Calculated properties

At the r2SCAN level, chalcopyrite magnesium silicon nitride (-2.4% (001) biaxial strain) shows a lowest optical phonon at the zone centre (negative if imaginary) of 322.2 cm⁻¹. At the optB88-vdW level, TaWCN (space group Pmm2) (+2% (001) biaxial strain) shows a density of states within about 0.2 eV of the Fermi level of 0.065 states/eV per atom. Experiment gives MgZn3O4 (alloy, P63mc) a band gap of 3.83 eV (film, optical absorption). According to PBE+D3(BJ), MgZn3O4 (space group I-42m) (-3% (100) biaxial strain) has a calculated band gap of 1.23 eV. At the GFN1-xTB (tight binding) level, Si2C3 (space group I-4m2) (-2.4% uniaxial strain along [001]) (remark: doubtful) shows a hole mass (harmonic mean over directions) of 1.043 m_e. At the PBEsol level, Sc2InGaN4 (space group P3m1) shows a mean electron mass of 0.20 m_e. According to PET-OMat-S (machine-learned potential), CaIn2Al2 (space group Imm2) (remark: doubtful: it relaxed to a cell whose proportions differ from the given one's by over 8%; without LO-TO splitting) has a top optical phonon of 305 cm-1. According to PBE+U, Ba5Mg4Eu4 (space group I4/m) has a largest spin moment on one atom of 6.840 μB. When unstrained FeNi3 (Pm-3m) is measured, the volume is 11.14 Å³/atom (diffraction). According to r2SCAN, L12 FeNi3 (uniaxial strain ∥ [001]: +0.5%) has a volume of 10.9 Å³/atom. Experiment gives CuCl (F-43m) a hole mass of 2 m_e (from emission band temperature shift, exciton-electron collision emission). According to LDA, zinc-blende cuprous chloride (space group F-43m) has a hole mass (harmonic mean over directions) of 0.566 m_e. According to LDA, cubic PTO (Pmmm initial structure) has an energy relative to the Pm-3m structure of 0.00 meV/atom. According to PBE, Zr3PtS8 (space group R-3m) (-3% biaxial strain parallel to (11-20), zero out-of-plane strain) (remark: doubtful: the gap is so narrow that the bands may be inverted) has a hole mass (harmonic mean over directions) of 0.514 m_e. At the SevenNet-0 (machine-learned potential) level, SrFeNO2 (space group P4/mmm) (+1% (001) biaxial strain) shows a volume of 12.2 Å³/atom.